At the r2SCAN+rVV10 level, HfV2SiC4 (space group P3m1, #156) (same cell size and shape as HfCr2SiC4) shows a calculated electronic band gap of 0.0 eV. At the ωB97X level, MgAg2SnSSe3 (space group Cm, #8) shows a calculated electronic band gap of 5.5 eV. At the PBEsol level, Cs2KRhCl6 (cesium potassium rhodium chloride) (space group Fm-3m, #225) shows a calculated electronic band gap of 1.6 eV. When Ga2S3 (Cc) is measured, the band gap is 3.4 eV. According to PBEsol, hexagonal Ga2S3 has a calculated electronic band gap of 1.7 eV. According to DD-RSH-CAM, MgHg2Zn3Te6 (magnesium mercury zinc telluride) (space group P3m1, #156) (uniaxially strained by -3.6% along [0001]) has a calculated electronic band gap of 1.5 eV. Experimentally, KSnAs (P63mc) has a band gap of 0.65 eV (powder, diffuse reflectance). According to HSE06, KSnAs (potassium tin arsenide) (space group P3m1, #156) has a calculated electronic band gap of 0.9 eV. At the rMS-RPBEl level, HfSeTe (space group P3m1, #156) shows a calculated electronic band gap of 0.0 eV. At the TPSSh level, HfTiGe2O8 (space group I-4) (at 2 GPa) shows a calculated electronic band gap of 3.7 eV. According to AM05, MgCdSc8Zr2 (space group I4/mmm) (+1.6% biaxial strain in the (110) plane, other dimensions held) has a calculated electronic band gap of 0.0 eV. As measured, unstrained Ba2CaWO6 (I4/m) has an optical gap of 3.6 eV (at room temperature, from the onset of optical absorption). According to rMGGAC, Ba2CaWO6 (space group C2/m) (-2% uniaxial strain along [001]) has a calculated electronic band gap of 3.5 eV. According to TM, Zr4CN (space group Cmmm) (+2% biaxial strain in the (010) plane, other dimensions held) has a calculated electronic band gap of 0.0 eV. At the r2SCAN+rVV10 level, Rh3P3ICl5 (space group P31m, #157) shows a calculated electronic band gap of 1.6 eV. At the HSE06 level, Rb2CdO2 (rubidium cadmium oxide) (space group Ibam, #72) shows a calculated electronic band gap of 2.6 eV. In the lab, AuSn2 (Pbca) shows a band gap of 0 eV (a metal, no gap). At the HSE03 level, AuSn2 intermetallic (space group C2/c, #15) shows a calculated electronic band gap of 0.0 eV. When unstrained Ba3Sc2Cu2O5S2 (I4/mmm) is measured, the band gap is 3.27 eV (powder, diffuse reflectance). According to GW (G0W0@HSE06), Ba3Sc2Cu2O5S2 (space group I4/mmm, #139) (-2.25% [001] uniaxial strain, lateral dimensions fixed) has a calculated electronic band gap of 3.3 eV. At the r²SCAN level, GeSi2 (space group P-3m1, #164) shows a calculated electronic band gap of 0.7 eV. At the HSE06 level, LiZnSH (space group R-3m, #166) shows a calculated electronic band gap of 3.7 eV. At the HSE06 level, ordered RhBiSe0.75S0.25 (space group R3, #146) (+1.6% [11-20] uniaxial strain, lateral dimensions fixed) shows a calculated electronic band gap of 0.8 eV. According to HSE06, titanite-type CaGe2O5 (space group C2/c) has a calculated electronic band gap of 4.6 eV. According to HSE06, CsSiTe3 (space group P-1) has a calculated electronic band gap of 1.8 eV. According to LAK, W2TiS5Te (space group Cm) has a calculated electronic band gap of 0.3 eV. At the r2SCAN+D3(BJ) level, ScSb3Se4Te2 (space group Pm, #6) shows a calculated electronic band gap of 0.7 eV. Experiment gives GaAl2N3 (alloy, P63mc) a band gap of 4.87 eV (film, optical transmittance and reflectance). According to HSE06, GaAl2N3 (gallium aluminum nitride) (space group I4/mmm, #139) (biaxially strained by -2.4% in the (001) plane) has a calculated electronic band gap of 4.0 eV. At the HSE06 level, ordered In0.5Ga0.25Al0.25Sb (space group I-4, #82) shows a calculated electronic band gap of 0.8 eV.